| Compound | Symmetry | Case | experimental value | Method | Remark | Highest Γ-point phonon frequency [cm⁻¹] |
|---|---|---|---|---|---|---|
| BaSrO2 | #166 | (0001) plane strained biaxially by -4.5%, remaining dimensions unchanged | - | DFT-PBE | without LO-TO splitting | 440 |
| ScAlN2 | P-6m2 | +3% shear strain between [1-100] and [0001] | - | DFT (LDA) | without LO-TO splitting | 686 |
| SnS | #186 | at the lattice parameters of PbS | - | DFT (LDA) | without LO-TO splitting | 245 |
| C40 MoSi2 | - | biaxial ε_∥ = +2%, (0001) plane | unstrained MoSi2 (I4/mmm): highest zone-centre phonon = 440 cm⁻¹ (Raman scattering) | PET-OMat-S (machine-learned potential) | without LO-TO splitting | 413 |
| BP | P-6m2 | - | BP (zinc blende, F-43m): highest zone-centre phonon = 794 cm⁻¹ (300 K, Raman scattering) | rev-vdW-DF2 | without LO-TO splitting | 966 |
| NiAs-type TiAs | - | biaxial ε_∥ = +1.6%, (0001) plane | - | optB86b-vdW | without LO-TO splitting | 265 |
| CdI2-type RhTe2 | - | (0001) plane strained biaxially by +2.4%, remaining dimensions unchanged | - | PET-MAD-S 1.6 (machine-learned potential) | without LO-TO splitting | 172 |
| TiGe | #216 | - | - | DFT-PBE | without LO-TO splitting | 244 |
| HfSnGe2O8 | #35 | biaxial ε_∥ = +1.5%, (001) plane | - | DFT-PBEsol | without LO-TO splitting | 775 |
| SrPbTi2O6 | #25 | - | - | DFT-r2SCAN | without LO-TO splitting | 723 |
| BaTi2SnO6 | P4/mmm | on the lattice of PbTi2SnO6 | - | MACE-MPA-0 (machine-learned potential) | without LO-TO splitting | 672 |
| InGaSe2 | #160 | - | - | PBEsol+D3 | without LO-TO splitting | 275 |
| V2SnSiO8 | #44 | - | - | MACE-MPA-0 (machine-learned potential) | without LO-TO splitting | 778 |
| Co2ZrSi2 | I4/mmm | -0.75% uniaxial strain along [110] | - | DFT (LDA) | without LO-TO splitting | 522 |
| SiGe2N4 | #122 | biaxial ε_∥ = -0.5%, (001) plane | - | DFT-PBEsol | without LO-TO splitting | 896 |
| TaMo3C4 | #65 | - | - | PET-OMAD-S (machine-learned potential) | without LO-TO splitting | 709 |
| Ga4TeSeS2 | #156 | biaxial ε_∥ = -3%, (0001) plane | - | PBE+D3(BJ) | without LO-TO splitting | 350 |
| cubic CaTiO3 | #221 | - | - | DFT-PBEsol | without LO-TO splitting | 588 |
| InAlN2 | #156 | +1% uniaxial strain parallel to [0001] | - | DFT-PBE | without LO-TO splitting | 680 |
| NbCu | #166 | - | - | SevenNet-l3i5 (machine-learned potential) | without LO-TO splitting | 175 |
| SnS2O6 | #205 | - | - | SevenNet-l3i5 (machine-learned potential) | without LO-TO splitting | 971 |
| Zn4SeTe3 | #25 | - | - | DFT-PBEsol | without LO-TO splitting | 207 |
| CsAu | #221 | at the lattice parameters of RbAu | - | DFT (LDA) | without LO-TO splitting | 85 |
| B2 PdAl | - | biaxial ε_∥ = -1%, (110) plane | - | DFT-PBEsol | without LO-TO splitting | 260 |
| CrAl3 | #221 | at the lattice parameters of CrIr3 | - | DFT-r2SCAN | without LO-TO splitting | 402 |
| Bi2Te3 | - | 2D sheet, biaxial strain ε_∥ = +1.5% | - | PET-OMAD-S (machine-learned potential) | without LO-TO splitting | 146 |
| 2H-WSe2 | P63/mmc | - | highest zone-centre phonon = 310 cm⁻¹ (resonant Raman scattering) | r²SCAN+rVV10 | without LO-TO splitting | 311 |
| RuCo2Ni2Si10 | #160 | - | - | PET-OMat-S (machine-learned potential) | without LO-TO splitting | 379 |
| SrMgS2 | #123 | - | - | DFT-PBEsol | without LO-TO splitting | 305 |
| NbP | #109 | (100) plane strained biaxially by +1.5%, remaining dimensions unchanged | unstrained NbP (non-centrosymmetric body-centred tetragonal (NbAs type), I41md): highest zone-centre phonon = 389.2 cm⁻¹ (single crystal, 300 K, polarized micro-Raman) | PET-MAD-S 1.6 (machine-learned potential) | without LO-TO splitting | 343 |
| wurtzite GaN | P63mc | - | highest zone-centre phonon = 692 cm⁻¹ (300 K, inelastic x-ray scattering) | DFT (LDA) | without LO-TO splitting | 698 |
| HfSnO4 | #65 | -1.2% uniaxial strain parallel to [001] | - | PET-MAD-S 1.6+D3(BJ) (machine-learned potential) | without LO-TO splitting | 789 |